Within PBEsol, CuAuZr₂Si₄ (P-4m2, #115) is found to have a volume per atom of 16 Å³ per atom. In experiments on unstrained ZnSiO3 (C2/c), the volume is 11.05 Å³/atom (diffraction). ZnSiO3 (Imm2) (+2.4% biaxial strain in the (100) plane) was studied in PBEsol, where its volume per atom equals 9 Å³ per atom. Experimentally, CaF2 (Fm-3m) has a volume of 13.58 Å³/atom (diffraction). Within PET-OMAD-S (machine-learned potential), CaF2 (Pmc21) is found to have a volume per atom of 14 Å³ per atom. In experiments on Nb (Im-3m), the volume is 18.56 Å³/atom (diffraction). Within r2SCAN, bcc Nb is found to have a volume per atom of 18 Å³ per atom. Experiment gives ZrP (Fm-3m) a volume of 18.30 Å³/atom (diffraction). Within LDA, ZrP (Fm-3m) is found to have a volume per atom of 18 Å³ per atom. Within rev-vdW-DF2, TiZrBa₂S₆ (P-3m1, #164) (-2.4% biaxial strain in the (11-20) plane) is found to have a volume per atom of 24 Å³ per atom. Within PET-OMat-S (machine-learned potential), DyPtBi (F-43m) is found to have a volume per atom of 26 Å³ per atom. Within PBE+D3, CuBa₂HgO₄ (P4/mmm, #123) (+1.5% uniaxial strain along [100]) is found to have a volume per atom of 19 Å³ per atom.